First-principles data

## ordered Ga<sub>0.25</sub>Al<sub>0.75</sub>N (P-4m2), -3.6% biaxial strain in the (110) plane, other dimensions held
DFT (r2SCAN) results
electron effective mass: 0.37 m_0

## PtCoAl4 (I422)
RPBE results
density of states within about 0.2 eV of the Fermi energy: 0.577 states/eV per atom
shear modulus (VRH average): 36.58 GPa
VRH Young's modulus: 99.40 GPa
stiffness matrix element C11: 158.1 GPa
stiffness matrix element C12: 136.4 GPa
stiffness matrix element C13: 67.60 GPa

## InGaNSb (R3m), -0.8% uniaxial strain along [0001]
PET-OMat-S (machine-learned potential) results
mean atomic volume: 22.3 A^3/atom

## HfTi3O8 (Immm), +2.25% biaxial strain in the (001) plane
PET-OMat-S (machine-learned potential) results
ΔE vs. the undeformed cell: 19.20 meV atom⁻¹
mean biaxial stress (tension positive): 11.65 GPa

## CaLa2S4 (I-42d), -2% biaxial strain in the (001) plane
DFT (PBEsol) results
mean atomic volume: 21.8 A^3/atom

## MgSiO3 (Cm)
SevenNet-l3i5+D3(BJ) (machine-learned potential) results
remark: without LO-TO splitting
highest Γ-point phonon frequency: 942 cm-1
expt.: MgSiO3 (R-3): highest zone-centre phonon = 802 cm⁻¹ (powder, 293 K, Raman spectroscopy)

## ordered Sn<sub>0.5</sub>Ge<sub>0.5</sub>O<sub>2</sub> (Pmn2<sub>1</sub>), +2% biaxial strain in the (010) plane, other dimensions held
DFT (PBE) results
remark: doubtful: the gap is so narrow that the bands may be inverted
electron effective mass: 0.14 m_0

## Ba<sub>2</sub>RuTaO<sub>6</sub> (Fm-3m), +2% uniaxial strain along [001]
DFT (PBEsol) results
density of states within about 0.2 eV of the Fermi energy: 0.353 states/eV per atom
near-E<sub>F</sub> spin polarization: -75.86 %
max. atomic spin moment m<sub>s</sub>: 0.736 μB
ΔE vs. the undeformed cell: 4.184 meV atom⁻¹
σ (uniaxial, tension positive): 5.416 GPa